zincblende GaP by LDA → orientationally averaged effective hole mass (harmonic average) 0.203 m_0; vs measured: hole mass = 0.67 m_e (sphalerite)
hexagonal ordered W₀.₅Mo₀.₅Ru₃ (space group P-6m2, No. 187) by PET-OMat-S (machine-learned potential) → lowest ω_opt(Γ) (< 0 if imaginary) 86.18 1/cm
orthorhombic LiLaVAs₂ (space group Pmmm, No. 47), +1.2% biaxial strain parallel to (100) by rSCAN → magnetic moment 0.5 μB/atom
orthorhombic AlB₂N₃ (space group Cmcm, No. 63) by rev-vdW-DF2 → cell volume per atom 11 Å³ per atom
Li2SrSnS4 (space group I-42m) by r2SCAN → lowest ω_opt(Γ) (< 0 if imaginary) 100.2 1/cm, one-third of the trace of the high-frequency dielectric tensor 4.654, long-wavelength refractive index n∞ averaged over polarisation directions 2.157, extraordinary minus ordinary refractive index -0.027
orthorhombic GeSiCSn (space group Pmn2₁, No. 31) by LDA → cell volume per atom 18 Å³ per atom
monoclinic ordered Ge₀.₅Si₀.₅O₂ (space group C2, No. 5), at p = 9 GPa by PBE0@PBE → theoretical electronic band gap 7.1 eV
tetragonal SnF₄ (space group I4/mmm, No. 139) by HSEsol → theoretical smallest valence-to-conduction band gap at the same k-point 5.283 eV
tetragonal Ba₂PbSnSe₆ (space group P4/mmm, No. 123) by PBE → formation energy -0.8 eV/atom
beta-LiPb, -3.6% uniaxial deformation along [110] by PET-MAD-S 1.6 (machine-learned potential) → ΔE vs. the undeformed cell 2.764 meV per atom, σ_uniaxial (tensile > 0) -1.092 GPa
cubic Cr₂AgTe₄ (space group Fd-3m, No. 227), +0.5% biaxial strain parallel to (001) by PBEsol → cell volume per atom 26 Å³ per atom; vs measured: unstrained Cr2AgTe4 (Fd-3m): volume = 26.25 Å³/atom (diffraction)
tetragonal Ca₃PbF₈ (space group P4/mmm, No. 123) by PET-MAD-S 1.6 (machine-learned potential) (remark: without LO-TO splitting) → ω_max(Γ) 424 1/cm
monoclinic Cu₂H₂OS (space group Pm, No. 6), -0.8% uniaxial deformation along [010] by PBE → ΔE vs. the undeformed cell 0.123 meV per atom, σ_uniaxial (tensile > 0) -0.382 GPa
tetragonal AlGa₂P₃ (space group I-4m2, No. 119) by SevenNet-0 (machine-learned potential) → B0 75 GPa
Sr2ZnWO6 (space group Fm-3m) by PBEsol → cell volume per atom 13 Å³ per atom; vs measured: volume = 12.59 Å³/atom (diffraction)
tetragonal Li₄NH (space group I4₁/a, No. 88) by PBEsol → cell volume per atom 9 Å³ per atom; vs measured: volume = 9.79 Å³/atom (293 K, diffraction)
trigonal Al₃P₂As (space group P3m1, No. 156), +1.6% biaxial strain parallel to (0001) by PBE → a-axis length 4.008 Å, c-axis length 9.590 Å, mass per unit volume 2.710 g/cm³, mean distance to the closest neighbouring atom 2.407 Å, shortest center-to-vertex distance in the As coordination polyhedron 2.466 Å, longest As bond length in the first coordination shell 2.478 Å
wurtzite AlSb by PBE+D3(BJ) → polycrystalline shear modulus in the Voigt-Reuss-Hill approximation 28.37 GPa, Hill Young's modulus EH 72.51 GPa, elastic constant C11 96.46 GPa, elastic constant C12 38.10 GPa, elastic constant C13 27.00 GPa; vs measured: AlSb (zincblende, F-43m): shear modulus = 31.1 GPa (isotropic polycrystal average), Young's modulus = 79.4 GPa (isotropic polycrystal average)
monoclinic W₄S₃Se₂Te₃ (space group Pm, No. 6), +3% biaxial (001) strain at constant perpendicular cell length by optB88-vdW → theoretical electronic band gap 0.0 eV
tetragonal Sr₂HfMnO₆ (space group P4/mmm, No. 123) by CHGNet 0.3.0 (machine-learned potential) (remark: not the ground state; without LO-TO splitting) → ω_max(Γ) 646 1/cm
rhombohedral Li₂TaNbO₆ (space group R3, No. 146) by PET-OMat-S (machine-learned potential) → cell volume per atom 11 Å³ per atom
cubic Mn₃RhN (space group Pm-3m, No. 221) by PBE+rVV10L → cell volume per atom 10 Å³ per atom
orthorhombic LiFeH₄ (space group Cmmm, No. 65) by LDA (remark: doubtful: it includes the strain energy of another functional's geometry) → formation energy -0.1 eV/atom
TiPtSi (space group F-43m) by PBEsol → lowest ω_opt(Γ) (< 0 if imaginary) 258.4 1/cm, one-third of the trace of the high-frequency dielectric tensor 17.94, long-wavelength refractive index n∞ averaged over polarisation directions 4.236, extraordinary minus ordinary refractive index 0.000
ZrSi2 (space group Cmcm), +1.2% biaxial strain in the (001) plane by PBE → a-axis length 3.750 Å, b-axis length 14.98 Å, c-axis length 3.654 Å, mass per unit volume 4.771 g/cm³, mean distance to the closest neighbouring atom 2.591 Å, shortest center-to-vertex distance in the Zr coordination polyhedron 2.735 Å; vs measured: ZrSi2 (Cmcm): a = 3.697, b = 14.74, c = 3.666 Å (powder, Debye-Scherrer X-ray diffraction, on the paper's own axes); unstrained ZrSi2 (orthorhombic, Cmcm): density = 4.88 g/cm³ (theoretical density)
orthorhombic CrB₄ (space group Immm, No. 71) by PBEsol → DOS near EF (about ±0.2 eV) 0.101 states/eV per atom
tetragonal KInTi₂O₆ (space group P4/mmm, No. 123), at p = 5 GPa by PBEsol → average electron effective mass 1.13 m_0
SiGe (space group P3m1), +2% biaxial strain in the (10-10) plane by PBE → ΔE vs. the undeformed cell 9.015 meV per atom, average in-plane stress (σxx + σyy)/2 (tensile > 0) 3.164 GPa
cubic Pb₃GeSe₄ (space group Pm-3m, No. 221) by PET-MAD-S 1.6 (machine-learned potential) → cell volume per atom 28 Å³ per atom
orthorhombic HfNb₃N₄ (space group Pmm2, No. 25) by PBEsol → DOS near EF (about ±0.2 eV) 0.354 states/eV per atom
Laves phase RbBi₂ by PBEsol → cell volume per atom 36 Å³ per atom
hexagonal Pd₆Ge₂Si (space group P-6, No. 174) by PBEsol → cell volume per atom 15 Å³ per atom